Calculated properties

1. CeCuOTe (#129): GGA-PBEsol density of states within about 0.2 eV of the Fermi energy 1.621 states/eV per atom, near-EF spin polarization 98.55 %, largest local magnetic moment (spin contribution) 0.826 μ_B
2. ZnWO4 (#88): HSE heat of formation -1.83 eV atom⁻¹; vs experiment: ZnWO4 (P2/c): formation enthalpy -1231 kJ/mol, or -2.126 eV/atom (298 K, Kubaschewski's thermochemical tables)
3. BaPtGa3 (I4mm), (100) surface, 13.4 Å film: r2SCAN-L density of states within about 0.2 eV of the Fermi energy 0.590 states/eV per atom
4. FePt4Ni7 (P-1): GGA-PBEsol average volume per atom 12.2 Å³ per atom
5. delafossite YCuO2 (#166), Mo_Cu, 1 in every 13 substituted: GGA-PBEsol (remark: doubtful: two programs disagree under PBEsol) largest local magnetic moment (spin contribution) 2.287 μ_B
6. Pb3Ga3Ge2SbO14 (#150): r²SCAN lattice parameter a 8.464 angstrom, length of lattice vector c 5.126 angstrom
7. BaAg2Ge2 (#139), (100) slab, slab thickness = 9.1 Å: r2SCAN+SOC density of states within about 0.2 eV of the Fermi energy 0.420 states/eV per atom
8. Pb3SnS4 (#11), Li_Pb (site 2 of 3), 1 in every 12 substituted: r²SCAN lattice parameter a 7.213 angstrom, cell parameter along the b axis 4.164 angstrom, length of lattice vector c 13.80 angstrom, mean dopant–neighbour distance over the 6 closest atoms 2.877 angstrom, lattice volume change on a per-atom basis -3.698 %